PbPtHfO4 (#107) / HSE06 / calculated smallest direct gap 1.900 eV
Ta2ZnSn (#47), (001) biaxial strain, ε = +0.8% / PBE / calculated band gap 0.00 eV
In3AlP2Bi2 (#160) / LDA / density of states within about 0.2 eV of the Fermi level 0.162 states/eV per atom
magnesium monoxide (MgO) (#216), in the ZnO lattice / PBE0 / calculated smallest direct gap 5.958 eV; vs expt.: unstrained MgO (Fm-3m): band gap = 7.83 eV
Hf3CN2 (#139) / MACE-MPA-0 (machine-learned potential) / lowest optical phonon at the zone centre (negative if imaginary) 110.0 cm⁻¹
NbMnB2 (#38) / r²SCAN / net magnetic moment 0.57 μB/atom
ScCu2AlO4 (C2/m), +2.25% shear strain between [010] and [100] / PBEsol / mean distance to the nearest neighbour 1.882 Å / shortest distance from Cu to its first shell of neighbours 1.845 Å / longest distance from Cu to its first shell of neighbours 1.847 Å
lead zirconate titanate 50/50 (Pb2ZrTiO6) (#107), uniaxially strained by +2.4% along [001] / PBEsol / mean transverse strain -0.585 %
W3ReS5Se3 (#156) / LDA / density of states within about 0.4 eV of the Fermi level 0.246 states/eV per atom
GaAl3Sb4 (Cc) / TPSS / hole mass (harmonic mean over directions) 0.150 m_e
HfNb2O6 (#164) / RPBE / calculated band gap 0.00 eV
ordered GaP0.6As0.4 (#44) / r²SCAN (remark: doubtful) / mean electron effective mass 0.19 m_e
Ti6AgAu (#139) / vdW-DF-C09 (remark: doubtful) / net magnetic moment 0.00 μB/atom
SiO2 (I-4m2), -0.75% biaxial strain in the (100) plane / non-SCC DFTB (tight binding) / volume 19.7 Å³/atom; vs expt.: unstrained SiO2 (P3121): volume = 12.58 Å³/atom (diffraction)
AuCu4Al5 (C2/m) / PBE / mean distance from the Au site to its 10 nearest neighbours 2.678 Å
Cs2PbGeBr6 (P4/mmm) / PBE / formation energy -1.36 eV/atom
Li2BiNbO6 (#146) / PET-OMAD-S (machine-learned potential) / elastic constant C44 83.04 GPa / Poisson's ratio (Hill average) 0.230 / longitudinal speed of sound in a polycrystal 5.679 km/s / transverse speed of sound in a polycrystal 3.362 km/s / elastic Debye temperature 498.0 K
Al2AsP (P-4m2), -3% uniaxial strain along [001] / GFN1-xTB (tight binding) / energy relative to the unstrained cell 3.477 meV/atom / uniaxial stress, positive in tension -1.639 GPa
SnHf2SiO8 (Immm) / MACE-MPA-0 (machine-learned potential) / shear modulus (Hill average) 97.44 GPa / Young's modulus (Hill average) 250.9 GPa / Poisson's ratio (Hill average) 0.287 / longitudinal speed of sound in a polycrystal 6.528 km/s / transverse speed of sound in a polycrystal 3.566 km/s / elastic Debye temperature 525.9 K
YbSi (#63), uniaxially strained by +1.6% along [100] / r2SCAN+D3(BJ) (remark: doubtful) / mean Fermi velocity 3.642 10⁵ m/s
rhombohedral perovskite lanthanum aluminum oxide / r²SCAN / volume 10.9 Å³/atom; vs expt.: volume = 11.05 Å³/atom (diffraction)
stannic sulfide (SnS2) (#227) / HSEsol / calculated smallest direct gap 2.002 eV; vs expt.: SnS2 (CdI2 type, P-3m1): smallest direct gap = 2.88 eV (single crystal, forbidden direct transitions, optical absorption)
L11 NiCu / PBEsol / net magnetic moment 0.04 μB/atom
ordered NiGe0.25Si0.75 (#146), uniaxially strained by -1.2% along [1-100] / LDA / density of states within about 0.2 eV of the Fermi level 0.331 states/eV per atom / energy relative to the unstrained cell 0.794 meV/atom / uniaxial stress, positive in tension -2.051 GPa
PtCoNiSi6 (#156), at a pressure of 4.5 GPa / optB86b-vdW / density of states within about 0.2 eV of the Fermi level 0.187 states/eV per atom
boron nitride (BN) (#187), (0001) biaxial strain, ε = -0.8% / HSE06@PBE / calculated smallest direct gap 5.901 eV; vs expt.: BN (hexagonal (h-BN), P63/mmc): smallest direct gap = 6.45 eV (film, doped, 300 K, photocurrent excitation spectroscopy)
AuCuSn2 (#164), -3.6% axial strain along [0001] at fixed cross-section / PBEsol (remark: without LO-TO splitting) / highest zone-center phonon frequency 258 cm-1
NaZnP (#129) / PET-OMAD-S (machine-learned potential) / formation energy -0.41 eV/atom
BaVCrO4 (#59) / PBE+U / largest spin moment on one atom 2.920 μB
Mg3CdZn2Se6 (#156) / PBEsol / elastic constant C13 36.25 GPa / elastic constant C33 90.52 GPa / elastic constant C44 14.27 GPa / Poisson's ratio (Hill average) 0.351 / longitudinal speed of sound in a polycrystal 4.194 km/s / transverse speed of sound in a polycrystal 2.007 km/s
SnMgO2 (#74), (001) biaxial strain, ε = +2% / r²SCAN / calculated band gap 2.04 eV
NiTi2S2Se2 (Cm), -2% uniaxial strain along [100] / PET-OMat-S (machine-learned potential) / volume 17.2 Å³/atom